Calculated properties

DFT-PBE run on MoWSi4 (P4/nmm), (100) surface, 4.8 Å film finished: work function = 4.84 eV
PET-OMAD-S (machine-learned potential) run on (1 0 0) NiBaS₂ surface (P4/nmm, #129), 4.4 Å film finished: surface energy = 0.63 J/m2
PET-MAD-S 1.6+D3(BJ) (machine-learned potential) run on 3R-MoS2 (R3m), sheet, 2 layers finished: cleavage energy = 0.49 J/m2
DFT-PBEsol run on Al₂V₃TiC₂ (P3m1, #156), neutral aluminum-on-titanium antisite defect (Al_Ti), 32-atom cell, from the pure elements finished: formation energy = 1.74 eV
DFT (LDA) run on AlTi₃HfN₃ (P3̄m1, #164) finished: calculated gap between filled and empty levels = 0.000 eV
AM05 run on Al₃Ni₂Pt (Cmmm, #65) (remark: doubtful: it includes the strain energy of another functional's geometry) finished: formation energy = -0.76 eV/atom
DFT (LDA) run on Zr₂S₂SeTe (Pm, #6) (remark: doubtful) finished: density of states within about 0.2 eV of the Fermi level = 0.139 states/eV per atom
GLLB-SC run on (112̄0) wurtzite ZnS surface, 7.7 Å film finished: calculated band gap = 4.54 eV; vs measured: bulk ZnS (2H, P63mc): band gap 3.91 eV (2 K, gap at Gamma)
DFT-PBEsol run on MgCd4SSe4 (Imm2) finished: lattice constant a = 4.257 Å, lattice constant b = 4.260 Å, lattice constant c = 29.81 Å
optB88-vdW run on TaNb₂CN₂ (I4mm, #107) finished: density of states within about 0.4 eV of the Fermi level = 0.404 states/eV per atom
DFT-PBEsol run on (112̄0) ZnMg₃O₄ surface (R3̄m, #166), 7.5 Å film finished: electron affinity = 3.33 eV
DFT-PBEsol run on (1 1 0) MoGeSi surface (I4mm, #107), 9.2 Å film finished: surface energy = 2.18 J/m2
DFT-PBEsol run on (112̄0) Ge₅SSe₂Te₂ surface (R3m, #160), 6.0 Å film finished: mean distance to the nearest neighbour = 2.516 Å, distance between the film's outermost nuclei = 4.085 Å, shortest distance between two atoms = 2.217 Å
DFT-PBEsol run on (112̄0) In₂AsSb surface (P3m1, #156), 6.7 Å film finished: ionization energy = 5.02 eV
optB88-vdW run on (101̄0) Sn₆CuAu₅ surface (P3̄m1, #164), 7.6 Å film finished: work function = 4.24 eV
HSE06@PBE run on MoWS₂Se₂ (Cm, #8), two-dimensional (2D) nanosheet, 2 layers finished: calculated smallest direct gap = 1.557 eV; vs measured: MoWS2Se2 (alloy, P63/mmc): optical gap 1.74 eV (nanostructure, UV-Vis absorbance)
AM05 run on TaNbC2 (R-3m), N substituting for C, 1 in 14 finished: density of states within about 0.4 eV of the Fermi level = 0.328 states/eV per atom
DFT (r2SCAN) run on Cu₂LaSi₂ (I4/mmm, #139), zinc-for-copper substitution (Zn_Cu), 1 in 10 finished: substitution energy = 0.10 eV
DFT-PBEsol run on Zr₂Hf₂Se₃STe₄, two-dimensional (2D) nanosheet finished: mean distance to the nearest neighbour = 2.679 Å, height between the outermost atoms = 3.720 Å, lattice constant a = 7.574 Å, lattice constant b = 13.08 Å, mean distance from Se to its 3 nearest neighbours = 2.674 Å, mean distance from S to its 3 nearest neighbours = 2.534 Å
DFT-PBEsol run on Al₄NiRhRu₂ (Cmmm, #65) finished: density of states within about 0.4 eV of the Fermi level = 0.380 states/eV per atom
DFT-PBEsol run on Sc4InN5 (I4/m) finished: lattice constant a = 7.126 Å, lattice constant c = 4.493 Å, density = 5.308 g/cm³, mean distance to the nearest neighbour = 2.188 Å, shortest distance between two atoms = 2.174 Å
SevenNet-0 (machine-learned potential) run on Pb4Zr2HfSnO12 (I4mm) finished: formation energy = -2.24 eV/atom
DFT-PBE run on SnPbSb₂ (P6̄m2, #187) finished: volume = 38.3 Å³/atom
DFT-PBEsol run on ScGaAl2O6 (R3), neutral Sc vacancy, 40-atom cell finished: net spin moment of the cell = 3 μB, largest spin moment on one atom = 0.379 μB